Simulation summary

[r²SCAN] CuAl3 in Pm-3m, cubic: D(E) averaged from about 0.2 eV below to about 0.2 eV above EF = 0.342 states/eV per atom, Fermi velocity averaged over the Fermi surface = 12.61 10⁵ m/s
[DFT-LDA] gamma-P3N5 in Imm2, -2.4% biaxial strain in the (001) plane: volume per atom = 8.7 A^3/atom; vs lab value: unstrained P3N5 (Imm2): volume 9.25 Å³/atom (diffraction)
[DFT-LDA] Ni6BSi2 in P-62m, hexagonal, (10-10) biaxial strain, ε∥ = +1.6%, ε⊥ = 0: D(E) averaged from about 0.2 eV below to about 0.2 eV above EF = 0.448 states/eV per atom, strain energy per atom = 8.266 meV per atom, mean in-plane normal stress in the tension-positive convention = 8.203 GPa
[SevenNet-l3i5 (machine-learned potential)] SrCdAsF in P4/nmm, tetragonal: bulk modulus B0 = 44 GPa
[r²SCAN+D3(BJ)] alpha-AgF2 in Pbca, orthorhombic, uniaxially strained by -2% along [100]: D(E) averaged from about 0.4 eV below to about 0.4 eV above EF = 0.527 states/eV per atom, strain energy per atom = 0.744 meV per atom, uniaxial stress σ (positive in tension) = -0.769 GPa
[GGA-PBEsol] MnCoPt2 in Pmmm, orthorhombic, uniaxially strained by -3.6% along [100]: D(E) averaged from about 0.4 eV below to about 0.4 eV above EF = 0.998 states/eV per atom, maximum local spin moment = 3.238 Bohr magnetons, strain energy per atom = 21.23 meV per atom, uniaxial stress σ (positive in tension) = -14.95 GPa
[GGA-PBE] In2Ga2SeTe3 in Fmm2, orthorhombic, +2.4% equibiaxial strain in (001): strain energy per atom = 4.928 meV per atom, mean in-plane normal stress in the tension-positive convention = 1.084 GPa
[GGA-PBEsol] HfZrCN in P4/mmm, tetragonal: single-crystal elastic constant C13 = 104.3 GPa, single-crystal elastic constant C33 = 584.4 GPa, single-crystal elastic constant C44 = 172.5 GPa, polycrystalline Poisson's ratio ν (Hill average) = 0.203, longitudinal wave velocity of the polycrystalline aggregate = 7.138 km/s, aggregate shear-wave velocity VS = 4.358 km/s